formula, space group, lab value, method, remark, result
Ho2AlGe2, "P4/mbm, No. 127", -, r²SCAN, 4f levels left out, calculated band gap 0.00 eV
cotunnite-type CaCl2, -, CaCl2 (Pnnm): volume = 28.09 Å³/atom (diffraction), r2SCAN+rVV10, -, volume 22.6 Å³/atom